AgAlTe2 (P-3m1), (0001)-plane biaxial strain: -1.5% | GGA-PBEsol | volume: 24 Å³ per atom [experiment: unstrained AgAlTe2 (I-42d): volume = 29.31 Å³/atom (diffraction)]
Sc3InAlN5 (R3m), (0001)-plane biaxial strain: +1.2% | PET-OMat-S (machine-learned potential) | volume: 11 Å³ per atom
SnSi7 (Pmm2), under 2 GPa | LDA | volume: 21 Å³ per atom
Si3CSn2 (P3m1) | GGA-PBEsol | volume: 21 Å³ per atom
Th3Si2 (P4/mbm), -1% biaxial strain in the (100) plane | r²SCAN | volume: 25 Å³ per atom [experiment: unstrained Th3Si2 (P4/mbm): volume = 25.50 Å³/atom (diffraction)]
HfZrS4 (I-4m2), under 5 GPa | MACE-MPA-0 (machine-learned potential) | volume: 21 Å³ per atom
MgCdSSe (R3m), +0.75% uniaxial deformation along [11-20] | GGA-PBEsol | volume: 25 Å³ per atom
CaFe2HfO6 (R32), at 3 GPa | GGA-PBEsol | volume: 10 Å³ per atom
Fe3CoNi8 (P2/m) | MACE-MPA-0 (machine-learned potential) | volume: 11 Å³ per atom
InAlN2 (P3m1) | GGA-PBEsol | volume: 13 Å³ per atom
GaAlAsSb (P3m1) | PET-MAD-S 1.6 (machine-learned potential) | volume: 26 Å³ per atom
MgCdSn2O4 (Pm) | GGA-PBEsol | volume: 16 Å³ per atom
Ti2VTa2C5 (R-3m), (0001)-plane biaxial strain: +1.5% | GGA-PBE | volume: 11 Å³ per atom
B3NPAs (Cm) | GGA-PBEsol | volume: 10 Å³ per atom
γ-Cu3Sn | GGA-PBEsol | volume: 14 Å³ per atom [experiment: Cu3Sn (Cmcm): volume = 14.28 Å³/atom (293 K, diffraction)]
Ni2Ag2CdGe (P-6m2) | PET-OMat-S (machine-learned potential) | volume: 15 Å³ per atom
cubic EuTiO3 | GGA-PBEsol | volume: 12 Å³ per atom [experiment: volume = 11.91 Å³/atom (diffraction)]
K3ScI6 (Fm-3m) | SevenNet-0 (machine-learned potential) | volume: 48 Å³ per atom
V2Rh4O9 (Pbam) | PBE+U | volume: 12 Å³ per atom
YAgGe (P-62m) | GGA-PBEsol | volume: 20 Å³ per atom
InGaNAs (P3m1) | MACE-MPA-0 (machine-learned potential) | volume: 20 Å³ per atom
D019 MoRh3 (P6_3/mmc) | r²SCAN | volume: 14 Å³ per atom [experiment: volume = 14.02 Å³/atom (diffraction)]
Cu2TlTe2 (I4/mmm), under 3 GPa | MACE-MPA-0 (machine-learned potential) | volume: 23 Å³ per atom
NaLiS2 (P6_3/mmc), (0001)-plane biaxial strain: +2.25% | GGA-PBE | volume: 21 Å³ per atom